Calculated properties

ThSiC2 (P21/c) was studied in r²SCAN, where its theoretical density equals 8.11 g cm⁻³, its decomposition energy ΔEd (compound minus competing phases) equals 118 meV/atom and its cohesive energy Ec equals 6.75 eV atom⁻¹.
MnP-type MoAs was studied in r²SCAN, where its ΔHf equals -0.27 eV atom⁻¹.
Within the study of doping limits (r2SCAN, against HSE06's band edges), SrCaSiO4 (Pnma) is found to have a p-type Fermi-level pinning energy above the valence-band maximum of 0.41 eV and an n-type doping limit below the conduction band minimum of -0.21 eV.
A H_i center in Zn3N2 (Ia-3) was studied in r2SCAN, against HSE06's band edges, where its formation energy of H_i⁺ at the VBM equals -0.60 eV.
BSCl (P-3m1) was studied in optB86b-vdW, where its interlayer sliding barrier equals 0.81 meV/Å^2 and its interlayer sliding barrier (at the harder gap if there are two) equals 1.40 meV/Å^2.
Within r²SCAN, Fe2MnGe (Cmcm) is found to have a net spin moment of 2.08 μB per atom. In experiments on Fe2MnGe (alloy, P63/mmc), the saturation moment per atom is 1.375 μB (saturation magnetization).
Hf12N13 (R-3) was studied in PBEsol, where its computed band-gap energy equals 0.00 eV.
Bi2O2(SO4) (C2/c) was studied in r2SCAN+rVV10, where its Wulff shape elongation equals 1.13, its flatness of the equilibrium crystal habit equals 1.02, its percentage area of the main crystallographic form in the equilibrium habit equals 25 %, its average surface energy of the equilibrium crystal shape equals 0.64 J m⁻², its formation energy of a 5 nm nanoparticle equals -1.485 eV atom⁻¹ and its Wadell sphericity of the Wulff polyhedron equals 0.95.
ordered Mg0.25Cd0.75Pd (I4/mmm) was studied in r²SCAN, where its rigidity modulus equals 47 GPa and its modulus of elasticity equals 124 GPa.
Within r²SCAN, a Fe2Co(213) slab (P4/mmm) is found to have a surface energy of 2.89 J m⁻².
trigonal PtBi2 (P31m) was studied in r2SCAN+D4, where its computed band-gap energy equals 0.00 eV. In the lab, it shows a band gap of 0 eV (trigonal layered, metallic, no gap).
MoSi6PSe8S8 (P1) was studied in r2SCAN+rVV10 (remark: the magnetic order is undecided), where its net spin moment equals 0.04 μB per atom.
Within r²SCAN, AcIrSe3 (Pnma) is found to have a net spin moment of 0.00 μB per atom.
Within r2SCANh, ScB3C3 (P-62m) is found to have a computed band-gap energy of 0.80 eV.
a Li6Cd2ZnSi3Se12(010) slab (Pc) was studied in HSE06, as a correction to r2SCAN+rVV10, where its ionization energy (HSE06) equals 6.59 eV and its E_vac − EC (HSE06) equals 3.00 eV.
GeSeS (P42/nmc) was studied in HSE06, where its computed band-gap energy equals 1.45 eV.
MoSb2O6(SO4)2 (R-3) was studied in r2SCAN+rVV10, where its computed direct band gap equals 2.75 eV.
AlWO3(OH)3 (P63) was studied in r2SCAN+rVV10, where its net spin moment equals 0.00 μB per atom.
an Ir3PtSn4(010) slab (Pmn21) (slab: large) was studied in learned potential, on a structure that it relaxed and DFT didn't, where its MLIP adsorption energy of H (MLIP-relaxed structure, no DFT relaxation) equals -0.53 eV, its MLIP adsorption energy of S (MLIP-relaxed structure, no DFT relaxation) equals -0.62 eV and its E_ads(H) − E_ads(S) from an MLIP (MLIP-relaxed structure, no DFT relaxation) equals 0.09 eV.
Within r²SCAN, the (101) surface of beta-UO2(SO4) (P21/c) is found to have a surface energy of 0.02 J m⁻².
PbMnTeO6 (P312) was studied in r2SCAN+U, where its site magnetic moment (max.) equals 2.63 Bohr magnetons, its net magnetization equals 0.00 T and its energetic preference for ferromagnetism over the lowest-lying alternative ordering equals -4 meV per magnetic atom.
an Al4CON2(110) slab (I-42m) was studied in r²SCAN, where its surface energy equals 2.26 J m⁻².
BeZnSi2As4 (P2221) was studied in r²SCAN, where its bulk modulus B0 equals 80 GPa.
an ErMn2Si2(001) slab (I4/mmm) was studied in r²SCAN, where its Ead (intact CH4, r2SCAN) equals -0.11 eV.